Calculated properties

| compound | symmetry | case | theory | remark | result | expt. |
|---|---|---|---|---|---|---|
| NbSe<sub>2</sub> (niobium selenide) | - | two-dimensional crystal, uniaxial strain of +1.5% in the sheet plane, transverse to the shortest primitive vector, no Poisson relaxation | GFN1-xTB (tight binding) | - | lowest optical phonon frequency at Γ (imaginary shown as negative) 108.8 cm⁻¹ | - |
| cubic perovskite SrTiO<sub>3</sub> | - | -3% axial strain along [001] at fixed cross-section | LDA | - | lowest optical phonon frequency at Γ (imaginary shown as negative) -98.61 cm⁻¹; mean clamped-ion dielectric constant 6.277 | unstrained SrTiO3 (Pm-3m): electronic permittivity 5.8 (powder, infrared reflectivity fit) |
| TiS2 | P-3m1 | +1.5% biaxial strain in the (0001) plane | GFN1-xTB (tight binding) | doubtful: it relaxed to a cell whose proportions differ from the given one's by over 8% | lowest optical phonon frequency at Γ (imaginary shown as negative) 215.3 cm⁻¹ | - |
| ordered AlAs<sub>0.5</sub>Sb<sub>0.5</sub> | #160 | - | PET-MAD-S 1.6 (machine-learned potential) | - | lowest optical phonon frequency at Γ (imaginary shown as negative) 61.18 cm⁻¹ | - |